compound, space group, experiment, method, result
NaNbTe2, P-6m2, -, r2SCAN+rVV10, density 6.07 g/cm³; cohesive energy 3.96 eV/atom
CsBiP2Se6, Pc, -, r²SCAN, formation energy -0.47 eV/atom
α-B, -, -, time-dependent LDA, main peak of electron energy loss by TDDFT 25.0 eV
KNa2PO4, Pmn21, -, r2SCAN+rVV10, "lowest optical vibration at Γ 65 cm⁻¹; highest vibration at Γ, with the longitudinal shift 1092 cm⁻¹"
CuScSnS3, Cmc21, -, r²SCAN, formation energy -1.13 eV/atom
ZnSb2O6, P-31m, "ZnSb2O6 (P42/mnm): band gap 3.31 eV (single crystal, 295 K, UV-vis absorption edge)", HSE06, calculated band gap 3.58 eV
half-Heusler YPtSb, -, band gap 0.16 eV (high-temperature resistivity), HSE06, calculated band gap 0.79 eV
K4PN3, R3, -, r2SCAN+rVV10, calculated band gap 1.17 eV